ZrSi7C8 [P3m1] by HSE06@PBE -> calculated band gap 1.7 eV
elemental iron [Fm-3m, no. 225] by r²SCAN (remark: doubtful) -> V/N 12 Å³ per atom; vs experiment: volume 11.58 Å³/atom (diffraction)
niobium monoarsenide [P63/mmc, no. 194] by PET-OMAD-S (machine-learned potential) -> minimum optical phonon frequency ω_min at the Γ point (imaginary modes negative) 167.6 cm-1
cobalt metatitanate [R-3, no. 148], (10-10)-plane biaxial strain: +3% by r²SCAN -> maximum spin magnetic moment on a single atom 2.550 Bohr magnetons; vs experiment: unstrained CoTiO3 (ilmenite, R-3): ordered moment 3.08 μB (for Co, 1.5 K, neutron powder diffraction)
Sb2Te3, sheet, -0.5% biaxial strain in its plane by HSE06 -> calculated smallest direct gap 1.149 eV
HfZrO4 [P-4m2], -1% uniaxial strain along [001] by PET-OMAD-S (machine-learned potential) -> minimum optical phonon frequency ω_min at the Γ point (imaginary modes negative) 105.6 cm-1
RuPd2Ni3Si3 [Amm2, no. 38] by GGA-PBEsol -> calculated band gap 0.0 eV
Ba3SrTa2O9 [P-3m1, no. 164], (11-20)-plane biaxial strain: +2% by GGA-PBEsol -> conduction-band effective mass 0.64 mₑ
PtNiGe2 [Pmn21, no. 31], +1.8% shear deformation between [010] and [001] by GGA-PBE -> DOS within ~0.2 eV of EF 0.300 states/eV per atom
ordered Ge0.875Sn0.125 [P3m1, no. 156] by GFN1-xTB (tight binding) -> V/N 25 Å³ per atom
HfFeGe [P-62m, no. 189] by PW91 -> DOS within ~0.2 eV of EF 0.576 states/eV per atom
NbMoS4 [P-6m2, no. 187] by r2SCAN+rVV10 -> formation energy per atom -1.1 eV atom⁻¹
InTe, sheet, on the lattice of InSe by HSE06 -> ionization energy 5.4 eV
GeZn5O6 [P3m1] by HSE06@PBE -> calculated band gap 1.3 eV
ordered Mg0.5Zn0.5SnO3 [R3, no. 146] by HSE06 -> calculated band gap 3.8 eV
boron nitride [P-6m2, no. 187] by PBE0@PBE -> calculated smallest direct gap 6.553 eV; vs experiment: BN (hexagonal (layered), P63/mmc): smallest direct gap 6.42 eV (film, 300 K, photocurrent excitation spectroscopy)
ordered Ge0.75Si0.25 [C2/m, no. 12], (001)-plane biaxial strain: -2% by PET-MAD-S 1.6 (machine-learned potential) -> V/N 22 Å³ per atom
Mg4TiSiO8 [F-43m] by MACE-MPA-0+D3(BJ) (machine-learned potential) -> isotropic shear modulus μ (Hill approximation) 94.44 GPa, modulus of elasticity (Hill average) 238.7 GPa, C11 282.4 GPa, C12 111.3 GPa, C44 100.9 GPa, Poisson's ratio (Voigt–Reuss–Hill average) 0.264
In4Ga2P3As3 [Cm, no. 8] by PBE+D3(BJ) (remark: doubtful: it includes the strain energy of another functional's geometry) -> formation energy per atom -0.2 eV atom⁻¹
Co2PtSi6 [P-3m1, no. 164] by MACE-MPA-0 (machine-learned potential) (remark: without LO-TO splitting) -> maximum zone-center phonon frequency (no LO-TO splitting) 382 cm-1
NiAg [R-3m, no. 166] by MACE-MPA-0 (machine-learned potential) -> C44 41.12 GPa, Poisson's ratio (Voigt–Reuss–Hill average) 0.326, longitudinal acoustic velocity (polycrystalline average) 4.433 km/s, transverse acoustic velocity vT in polycrystalline form 2.254 km/s, elastic-constant Debye temperature TD 308.2 K
SmRuSi [P4/nmm, no. 129], (001)-plane biaxial strain: +1.6% by LDA (VWN) -> total magnetic moment per atom 2.0 Bohr magnetons per atom; vs experiment: unstrained SmRuSi (P4/nmm): saturation moment per atom 0.05 μB (magnetization)
ordered Hf0.75Zr0.25N [C2/m, no. 12] by PET-OMat-S (machine-learned potential) (remark: without LO-TO splitting) -> maximum zone-center phonon frequency (no LO-TO splitting) 504 cm-1
Au3Cu4 [Imm2, no. 44], (001)-plane biaxial strain: -1% by GGA-PBE -> DOS within ~0.2 eV of EF 0.272 states/eV per atom
magnesium monoxide, pressure: 3 GPa by GW (G₀W₀@PBE) -> calculated band gap 7.6 eV; vs experiment: MgO (rocksalt, Fm-3m) at ambient pressure: band gap 7.5 eV (approximate value)
NbCo2 [Fd-3m, no. 227], cell parameters taken from NbRu2 by GGA-PBE -> DOS within ~0.2 eV of EF 1.826 states/eV per atom, spin polarisation of the electronic states near the Fermi level -9.72 %, maximum spin magnetic moment on a single atom 1.382 Bohr magnetons
FeCoNi [Amm2, no. 38] by EAM (force field) -> minimum optical phonon frequency ω_min at the Γ point (imaginary modes negative) 99.35 cm-1
gallium monoarsenide, -4.5% [111] uniaxial strain by MS2 -> calculated band gap 0.5 eV; vs experiment: unstrained GaAs (sphalerite, F-43m): band gap 1.42 eV (298 K)
GdAgS2 [R3m, no. 160] by LDA -> maximum spin magnetic moment on a single atom 6.893 Bohr magnetons
Cd3ZnSe4 [Pm], +2.4% uniaxial strain along [100] by r²SCAN -> V/N 28 Å³ per atom
Ti2MoPtSi4 [Pm, no. 6] by PET-OMAD-S (machine-learned potential) -> minimum optical phonon frequency ω_min at the Γ point (imaginary modes negative) 83.94 cm-1
inverse perovskite Sc3InN by SevenNet-l3i5 (machine-learned potential) -> minimum optical phonon frequency ω_min at the Γ point (imaginary modes negative) 108.0 cm-1